DFT results

| Crystal | Space group | Theory | Result | experimental value |
|---|---|---|---|---|
| monoclinic Ba₂PaP₃ | #12 | HSE | calculated band gap 1.16 eV | - |
| L21 GdPd₂In | - | r²SCAN | volume 19.6 Å³/atom | volume = 19.27 Å³/atom (diffraction) |